CsGdS2 (P63/mmc): calculated and measured properties

Lattice constant a: lab: 4.115 Å (293 K, diffraction) | calculated: PBEsol 4.079 Å
Volume: lab: 29.35 Å³/atom (293 K, diffraction) | calculated: PET-OMat-S (machine-learned potential) 30.07 Å³/atom; MACE-MPA-0 (machine-learned potential) 30.15 Å³/atom; SOGGA 28.2 Å³/atom; PBE 30.07 Å³/atom; r2SCAN 29.78 Å³/atom; r²SCAN+rVV10 29.22 Å³/atom; MS-B86bl 30.64 Å³/atom; PBEsol 28.49 Å³/atom; HSE06 29.82 Å³/atom
Lattice constant c: lab: 16.014 Å (293 K, diffraction) | calculated: PBEsol 15.82 Å